First-principles data

Within MACE-MPA-0 (machine-learned potential), Sn4CSi3 (Amm2) (remark: without LO-TO splitting) is found to have a highest zone-center phonon frequency of 414 cm⁻¹. Within PBEsol, K5AuBi2 (R-3m) (remark: without LO-TO splitting) is found to have a highest zone-center phonon frequency of 146 cm⁻¹. Within r²SCAN+D3(BJ), C4H12Br4CuN2 (C2/c) (under 3 GPa pressure) (remark: without LO-TO splitting) is found to have a highest zone-center phonon frequency of 3268 cm⁻¹. Experiment gives Si0.5Ge0.5 (diamond-type random alloy, Fd-3m) a highest zone-centre phonon of 490 cm⁻¹ (film, 300 K, Raman scattering). SiGe (P-6m2) (-1.5% biaxial strain in the (10-10) plane) was studied in r2SCAN (remark: without LO-TO splitting), where its highest zone-center phonon frequency equals 485 cm⁻¹.